1. 4H-GaSe: HSE06@PBE theoretical direct band gap 1.690 eV; vs lab value: GaSe (P63mc): band gap = 3.0 eV (film, 2 layers, 77 K, scanning tunnelling spectroscopy)
2. CaZnO2 (space group No. 115), (001) plane strained biaxially by +0.75%: PBE0@PBE theoretical direct band gap 4.165 eV
3. TaNbO5 (space group Pmm2): DFT (PBEsol) theoretical direct band gap 2.580 eV
4. WMoS2Se2 (space group P-6m2), +1.5% uniaxial strain along [1-100]: r2SCAN+D3(BJ)-ATM theoretical direct band gap 1.070 eV; vs lab value: WMoS2Se2 (alloy, P63/mmc): optical gap = 1.74 eV (nanostructure, UV-Vis absorbance)
5. MgZnAsCl, sheet, +1% biaxial strain in its plane: DFT (PBE) theoretical direct band gap 1.137 eV
6. Hf2ZrTiO8 (space group No. 25), under 4.5 GPa: WC theoretical direct band gap 2.863 eV
7. W3MoSe4Te4 (space group No. 25), -1% uniaxial strain parallel to [001]: DFT-LDA theoretical direct band gap 0.832 eV
8. ordered AlSe0.75S0.25 (space group No. 156), lattice fixed to that of Ga4Se3S: PBEsol0 theoretical direct band gap 3.273 eV
9. ordered Ge0.25Si0.75O2 (space group No. 156): DFT (PBE) theoretical direct band gap 4.889 eV
10. GeSi2N4 (space group No. 9), (001) plane strained biaxially by -2%: PBE+D3 theoretical direct band gap 3.566 eV
11. RbKHgO2 (space group No. 107), +2.4% uniaxial strain parallel to [001]: PBE0@PBE theoretical direct band gap 4.207 eV
12. In2S3 (space group R-3c): WC (remark: doubtful: the gap is so narrow that the bands may be crossed or inverted) theoretical direct band gap 0.326 eV; vs lab value: In2S3 (β, I41/amd): smallest direct gap = 2.03 eV (300 K, optical)
13. TiGe3O8 (space group No. 12): LAK theoretical direct band gap 2.543 eV
14. Be3CaO4 (space group No. 121): r2SCAN+rVV10 theoretical direct band gap 5.742 eV
15. BaSrTi2O6 (space group No. 99): PW91 theoretical direct band gap 1.858 eV; vs lab value: BaSrTi2O6 (alloy, Pm-3m): smallest direct gap = 3.96 eV (film, optical transmittance)
16. Cs3Bi (space group No. 225), lattice fixed to that of Cs3Sb: mBJ theoretical direct band gap 1.627 eV
17. fluorite CdF2: DFT-LDA theoretical direct band gap 3.271 eV; vs lab value: smallest direct gap = 8.7 eV
18. Cs2CdPbBr6 (space group No. 225), +2% biaxial (001) strain at constant perpendicular cell length: HSE06 hybrid DFT theoretical direct band gap 3.458 eV
19. ordered Sn0.75Si0.25O2 (space group No. 65): BLYP theoretical direct band gap 1.152 eV
20. AlBiFe2O6 (space group R3), on the lattice of TiBiFe2O6: DFT (PBE) theoretical direct band gap 0.880 eV
21. PbSrZr2O6 (space group No. 123), under 9 GPa: DFT (PBE) theoretical direct band gap 3.235 eV
22. HfZrTi2O8 (space group No. 82): GLLB-SC theoretical direct band gap 5.724 eV
23. CdI2-type HfS2, (0001) plane strained biaxially by +3%: HSE06 hybrid DFT theoretical direct band gap 2.537 eV
24. K2TaNbO6 (space group P4/mmm): DFT (PBEsol) theoretical direct band gap 1.943 eV
25. karrooite (MgTi2O5) (space group No. 63), (001) plane strained biaxially by -1%: DFT-LDA theoretical direct band gap 2.854 eV; vs lab value: unstrained MgTi2O5 (pseudobrookite, Cmcm): band gap = 3.4 eV
26. Na2Si2Se5 (space group No. 63), (100) plane strained biaxially by -2.25%: HSE06@PBE theoretical direct band gap 3.417 eV
27. Sr2HfPbO6 (space group No. 83): HSE06@PBE theoretical direct band gap 3.047 eV
28. ordered Mg0.25Zn0.75O (space group No. 156), (10-10) plane strained biaxially by -2.25%: r2SCAN meta-GGA theoretical direct band gap 1.534 eV; vs lab value: Mg0.25Zn0.75O (alloy, wurtzite, P63mc): band gap = 3.8 eV (film, 300 K, optical absorption)
29. ScGe2SbTe5 (space group No. 156), (0001) plane strained biaxially by -2%: DFT (PBEsol) theoretical direct band gap 0.409 eV
30. BaPO3 (space group P21/c), +1.5% uniaxial strain along [100]: HSE06@PBE theoretical direct band gap 6.595 eV
31. K4ZnP2 (space group No. 166), under +3% shear between [0001] and [1-100]: HSE06@PBE theoretical direct band gap 1.686 eV
32. BaSrPb2O6 (space group Cmmm): revPBE (remark: doubtful: the gap is so narrow that the bands may be crossed or inverted) theoretical direct band gap 0.350 eV